Calculated properties

tetragonal LaAgSb₂ [No. 129] | optB88-vdW | formation energy from the elements: -0.7 eV atom⁻¹
rutile magnesium fluoride | BEEF-vdW, with its ensemble's spread | formation energy from the elements: -3.7 eV atom⁻¹; vs observed: formation enthalpy = -1124.2 kJ/mol (sellaite, 298.15 K)
orthorhombic tin selenide [No. 62] | revPBE | formation energy from the elements: -0.4 eV atom⁻¹; vs observed: formation enthalpy = -88.7 kJ/mol (298.15 K)
Tl2Hg3S4 [C2/c] | r²SCAN+D3 | formation energy from the elements: -0.3 eV atom⁻¹
tetragonal thallium monoselenide | DFT-HSE06 | formation energy from the elements: -0.3 eV atom⁻¹; vs observed: formation enthalpy = -61.1 kJ/mol (tetragonal, 298 K)
Ir2S3 [Pbcn] | BLYP | formation energy from the elements: -0.3 eV atom⁻¹; vs observed: formation enthalpy = -0.485 eV/atom
L12 Fe₃Pt [No. 221] | PET-OMat (a learned potential that was trained on PBE), at its own relaxed structure and not DFT's | formation energy from the elements: -0.1 eV atom⁻¹
orthorhombic Ba₂SmInTe₅ [No. 36] | B3LYP | formation energy from the elements: -1.6 eV atom⁻¹
Heusler Mn₂VGa [No. 225] | rev-vdW-DF2 | formation energy from the elements: -0.2 eV atom⁻¹
defect chalcopyrite cadmium indium telluride | HSEsol | formation energy from the elements: -0.5 eV atom⁻¹
antifluorite sodium selenide | HSE06+D3 | formation energy from the elements: -1.2 eV atom⁻¹; vs observed: formation enthalpy = -341.4 kJ/mol (298 K)
orthorhombic Ba₃Gd₂P₄S₁₆ [No. 60] | r²SCAN0 | formation energy from the elements: -1.4 eV atom⁻¹
olivine lithium iron phosphate | DFT-PBE | formation energy from the elements: -1.9 eV atom⁻¹; vs observed: formation enthalpy = -1616 kJ/mol (triphylite, 298 K)
scheelite-type europium(II) tungstate | DFT (LDA) | formation energy from the elements: -3.0 eV atom⁻¹
antifluorite lithium telluride | DFT-PBE | formation energy from the elements: -1.0 eV atom⁻¹; vs observed: formation enthalpy = -85 kcal/mol (298 K)
hexagonal Zr₅Pb₃ [No. 193] | r²SCAN+D3 | formation energy from the elements: -0.4 eV atom⁻¹; vs observed: formation enthalpy = -404 kJ/mol (give or take 0.032, by direct synthesis calorimetry)
hexagonal tungsten tetraboride [No. 194] | MS2 | formation energy from the elements: -0.2 eV atom⁻¹
paratellurite (tellurium dioxide) | vdW-DF2 | formation energy from the elements: -1.1 eV atom⁻¹; vs observed: formation enthalpy = -77.3 kcal/mol (298 K)
B1 sodium chloride | PET-OMATPES (a learned potential that was trained on r²SCAN), at its own relaxed structure and not DFT's | formation energy from the elements: -2.1 eV atom⁻¹; vs observed: formation enthalpy = -411.2 kJ/mol (298 K, Kubaschewski thermochemical tables)
andradite (Ca₃Fe₂Si₃O₁₂) | r²SCAN+rVV10 | formation energy from the elements: -2.9 eV atom⁻¹; vs observed: formation enthalpy = -2.9866 eV/atom (andradite, 298 K, calorimetry and phase equilibria)
tetragonal copper(II) metaarsenite [No. 135] | optB86b-vdW | formation energy from the elements: -1.1 eV atom⁻¹
tetragonal Zr₂Ga [No. 140] | SCAN | formation energy from the elements: -0.6 eV atom⁻¹; vs observed: formation enthalpy = -160 kJ/mol (give or take 0.022, by direct synthesis calorimetry)
hydrophilite (calcium chloride) | vdW-DF-cx | formation energy from the elements: -2.6 eV atom⁻¹; vs observed: formation enthalpy = -795 kJ/mol (298.15 K)
Na5Al3F14 [P4/mnc] | revPBE | formation energy from the elements: -3.1 eV atom⁻¹; vs observed: formation enthalpy = -7581.4 kJ/mol, or -3.5716 eV/atom (chiolite, single crystal, 298.15 K, solid-electrolyte emf)